First-principles data

crystal  symmetry  case  theory  remark  result  measured
triclinic Ni3ZnB4O10  P1  -  r2SCAN+U  -  V/N 9.4 Å^3/atom  -
monoclinic Mg3Se2S  Cc  -  r2SCAN meta-GGA  -  modulus of rigidity (G) 19 GPa; E 50 GPa  -
spinel Mg2GeO4  -  -  first-order quasi-harmonic phonons in HSE06 (with r2SCAN's k-mesh correction)  -  V(300 K) from first-order QHA with HSE06 10.14 Å^3/atom; fraction of the positive contribution to thermal expansion canceled by modes with negative Grüneisen parameters at room temperature (HSE06) 0.00 %  volume = 10.01 Å³/atom (diffraction)
Sb8Se3  R-3m  -  r2SCAN+rVV10  -  ρ 6.25 g/cc; energy above the lowest-energy combination of other phases 19 meV per atom; cohesive energy 2.88 eV per atom; N(E_F) 0.06 per eV per atom  -
monoclinic Ti2HfN  C2/m  -  r2SCAN meta-GGA  -  B_0 149 GPa  -
Bi2GeO5  Cmc21  (401) surface  r2SCAN+rVV10  may be polar  surface energy σ 1.05 J m-2  -
hexagonal CdK6Te4  P6_3mc  -  r2SCAN+rVV10  -  modulus of rigidity (G) 7 GPa; E 18 GPa  -
tetragonal AlCd2AgSe4  I-42m  -  full matrix elements in PBEsol, on HSE06's bands  -  mobility of holes computed using the full matrix elements 30 cm²/Vs  -